Simulation summary

MoSSe (space group P-3m1, #164) by PBE0@PBE => calculated band gap 1.69 eV [experiment: MoSSe (P3m1): optical gap = 1.68 eV (film, 1 layer, photoluminescence)]
brookite (TiO$_2$) by WC => calculated band gap 2.31 eV [experiment: band gap = 3.1 eV (brookite)]
TiV$_3$O$_6$ (space group R3m, #160) by PBE => calculated band gap 0.00 eV
PtNi2 (space group I4/mmm), +1.6% uniaxial strain along [110] by PBE => calculated band gap 0.00 eV
Sr2SnTiO6 (space group Pmm2) by PBEsol => calculated band gap 2.25 eV
rhombohedral B$_{13}$C$_2$ by PBE => calculated band gap 0.00 eV
MnFe$_4$Pt$_2$Pd$_3$ (space group Pm, #6), in the MnFe$_4$Pt$_2$Ni$_3$ lattice by PBE => calculated band gap 0.00 eV
TiVNbCo$_9$ (space group P4mm, #99) by PBE => calculated band gap 0.00 eV